| compound | space group | system | theory | remark | result | expt. |
|---|---|---|---|---|---|---|
| HgCd4STe4 | R3m | - | HSE06 | - | volume 33.3 Å³/atom | - |
| Ba2FeInO6 (barium iron indium oxide) | Fm-3m, No. 225 | - | MACE-MPA-0 (machine-learned potential) | not the ground state | longitudinal speed of sound in a polycrystal 5.400 km/s; transverse speed of sound in a polycrystal 2.972 km/s; elastic Debye temperature 408.1 K | - |
| ZrRhBi | F-43m | -1% biaxial strain in the (001) plane | r2SCAN | - | density 10.30 g/cm³; mean distance to the nearest neighbour 2.764 Å; shortest distance from Rh to its first shell of neighbours 2.764 Å; longest distance from Rh to its first shell of neighbours 2.764 Å; strain normal to the (001) plane 0.916 % | - |
| SrAuBi intermetallic | F-43m, No. 216 | - | MGGAC | - | calculated band gap 0.00 eV | - |
| Li6Au2IBr3 | C2, No. 5 | - | PBEsol | without LO-TO splitting | top optical phonon 357 cm-1 | - |
| Zr4InGa intermetallic | C2/m, No. 12 | - | HSE12s+SOC | - | calculated band gap 0.00 eV | - |
| Heusler FeCo2Ga | - | +1.5% strain applied along the [111] axis | LDA | - | net moment 1.24 μB/atom | unstrained FeCo2Ga (Fm-3m): saturation moment per atom 1.292 μB |
| Ba2Zn4BiP3 (barium zinc bismuth phosphide) | C222, No. 21 | - | r2SCAN | doubtful | energy of mixing from BaZn2Bi2 and BaZn2P2 in the I4/mmm structure 30.21 meV/atom | - |
| W5TaAl2 intermetallic | P-4m2, No. 115 | - | EAM (force field) | without LO-TO splitting | top optical phonon 286 cm-1 | - |
| Zn2SiGeSb4 | I-4, No. 82 | - | r2SCAN | - | volume 28.0 Å³/atom | - |
| Al3PSb2 | Imm2, No. 44 | biaxial ε∥ = +3%, (001) plane | PBEsol+D3 | - | volume 26.6 Å³/atom | - |
| SrCoO6Br | P312, No. 149 | -1% strain applied along the [0001] axis | PBEsol | doubtful | mean electronic relative permittivity 8.015; long-wavelength refractive index (mean over directions) 2.831 | - |
| CaZr2SO8 | Cmmm, No. 65 | - | HISS | - | mean electron mass 0.95 m_e | - |
| BaPdTe (barium palladium telluride) | I4_1md, No. 109 | - | PET-OMAD-S (machine-learned potential) | - | lowest optical phonon at the zone centre (negative if imaginary) 48.45 cm⁻¹ | - |
| Ga2Al2P3Sb | Amm2, No. 38 | - | PET-MAD-S 1.6 (machine-learned potential) | - | bulk modulus 69 GPa | - |
| CdInPSe | R3m | - | r2SCAN+SOC | - | calculated band gap 0.88 eV | - |
| beta-GaS | P63/mmc | +1.5% uniaxial strain along [0001] | r2SCAN+D3(BJ) | - | calculated smallest direct gap 2.332 eV | unstrained GaS (P63/mmc): smallest direct gap 2.92 eV (modulated reflectance at room temperature) |
| NaAlAsH | P63mc | at 12 GPa | PBEsol+D3(BJ)-ATM | - | lowest optical phonon at the zone centre (negative if imaginary) 98.07 cm⁻¹; mean electronic relative permittivity 7.399; long-wavelength refractive index (mean over directions) 2.720; birefringence (extraordinary less ordinary index) -0.347 | - |
| Ti2S3Se | Pm, No. 6 | - | PET-MAD-S 1.6 (machine-learned potential) | doubtful: it includes the strain energy of another functional's geometry | energy of formation -1.48 eV/atom | - |
| Cu5Bi intermetallic | C2/m, No. 12 | - | sX-LDA | - | density of states within about 0.2 eV of the Fermi level 0.193 states/eV per atom | - |
| Na4CuI5 (sodium copper iodide) | Immm, No. 71 | - | HSE06 | - | lowest optical phonon at the zone centre (negative if imaginary) -79.66 cm⁻¹ | - |
| TeAsI | P6_3mc, No. 186 | - | DD-r2SCANH | - | calculated band gap 1.50 eV | - |
| W2Mo2S7Se | P3m1 | +0.75% biaxial strain in the (0001) plane | PET-OMAD-S+D3(BJ) (machine-learned potential) | - | volume 16.9 Å³/atom | - |
| Mg3Zn4O7 | R3m | - | PBEsol | doubtful | mean electronic relative permittivity 4.122; long-wavelength refractive index (mean over directions) 2.030 | - |
| CdSn2Te2Se | C2, No. 5 | - | LDA | - | density of states within about 0.4 eV of the Fermi level 0.211 states/eV per atom | - |
| CaAgP (calcium silver phosphide) | P6_3/mmc, No. 194 | - | PET-OMAD-S (machine-learned potential) | - | volume 20.1 Å³/atom | CaAgP (P-62m): volume 19.93 Å³/atom (diffraction) |
| PtIr2Si4 (platinum iridium silicide) | R-3m, No. 166 | at 3 gigapascals | MACE-MPA-0 (machine-learned potential) | - | volume 15.5 Å³/atom | - |
| VPd intermetallic | P4/mmm, No. 123 | - | HSE06 | - | density of states within about 0.2 eV of the Fermi level 0.646 states/eV per atom; mean Fermi velocity 5.341 10⁵ m/s; shear modulus (Hill average) 100.4 GPa; Young's modulus (Hill average) 261.5 GPa; elastic constant C11 456.4 GPa; elastic constant C12 60.29 GPa | - |
| NbPd2Al intermetallic | P4/mmm, No. 123 | at 6 gigapascals | MACE-MPA-0 (machine-learned potential) | - | lowest optical phonon at the zone centre (negative if imaginary) 112.9 cm⁻¹ | - |
| Re2N (rhenium nitride) | P6_3/mmc, No. 194 | - | PET-OMat-S (machine-learned potential) | - | energy of formation -0.03 eV/atom | Re2N (phase not stated): formation enthalpy 1 kcal/mol (298 K) |
| CsZnSbBrCl5 | P1, No. 1 | - | PBEsol | doubtful: the cell and its end members may not have kept one structure | energy of mixing from CsZnSbCl6 and CsZnSbBr6 in the P312 structure -0.628 meV/atom | - |
| nickel monosilicide | P4/nmm, No. 129 | - | LDA | - | volume 11.1 Å³/atom | NiSi (Pnma): volume 12.09 Å³/atom (diffraction) |